Calculated properties

With PBEsol, we obtain for cubic zinc copper rhodium oxide (ZnCuRh$_4$O$_8$) in F$\bar{4}$3m a calculated E$_{gap}$ of 0.00 eV.
Experimentally, KO3Br (R3m) has a density of 3.27 g/cm³ (hexagonal, 298 K) and a = 6.01, c = 8.162 Å (295 K, powder X-ray diffraction). With PBEsol, we obtain for rhombohedral KO$_3$Br in R3m a density of 3.330 g/cc, a ⟨d$_{NN}$⟩ of 1.918 Å, an a of 5.918 Å, a c lattice constant of 8.238 Å and a mean distance between the potassium site and the 12 closest atoms of 3.138 Å.
Calculations on monoclinic intermetallic Mn$_2$IrCu in C2/m with r²SCAN+rVV10 yield an electronic density of states near the Fermi level (within about 0.4 eV) of 0.686 states/eV per atom and a maximum atom-resolved spin moment of 3.425 μB.
With rev-vdW-DF2, we obtain for Ge4S2SeTe in Pm (+1% biaxial strain in the (001) plane) an effective mass of electrons of 0.24 m₀.
As measured, unstrained BaTiO3 (Pm-3m) has a band gap of 3.41 eV (thermal gap from high-temperature equilibrium conductivity (above 600 C), conductivity minimum vs PO2). With mBJ, we obtain for cubic BaTiO$_3$ in Pm$\bar{3}$m (applied [001]–[110] shear of +1.2%) a calculated E$_g$^dir of 2.711 eV.
Calculations on a 2D sheet of iron cobalt oxide (FeCoO$_4$) with PBE yield an electronic density of states near the Fermi level (within about 0.2 eV) of 0.557 states/eV per atom, an electron spin polarization in an energy window around E$_F$ of -92.05 % and a maximum atom-resolved spin moment of 1.957 μB.
With r2SCAN, we obtain for Sr2MnCu2O5 in Cmmm a maximum atom-resolved spin moment of 4.160 μB.
With WC, we obtain for orthorhombic intermetallic FePt$_3$Ni$_2$ in Pmmm (remark: doubtful: the average over energy may be far from the value at the Fermi level itself, and can even change the other way) an electronic density of states near the Fermi level (within about 0.4 eV) of 1.222 states/eV per atom and an electron spin polarization in an energy window around E$_F$ of -42.91 %.
With rigid-ion Morse (force field), we obtain for tetragonal barium titanium tin oxide (Ba$_2$TiSnO$_6$) in P4/mmm (+2% axial strain in the [100] direction) a ΔE vs. the undeformed cell of 3.930 meV/atom and an axial stress under uniaxial loading (tensile positive) of 4.624 GPa.
Calculations on trigonal Ga$_6$P$_2$AsSb$_3$ in P3m1 with PBEsol yield an a of 4.115 Å, a c lattice constant of 20.17 Å, a density of 5.167 g/cc, a ⟨d$_{NN}$⟩ of 2.473 Å, a shortest center-to-vertex distance in the Ga coordination polyhedron of 2.357 Å and a longest Ga bond length in the first coordination shell of 2.654 Å.
Calculations on monoclinic intermetallic Co$_2$AgPd in P2/m with EAM (force field) yield a mean atomic volume of 13.7 Å^3/atom.
Calculations on orthorhombic intermetallic Ag$_3$CuIn$_8$ in C222 with PBE yield a mean atomic volume of 22.6 Å^3/atom.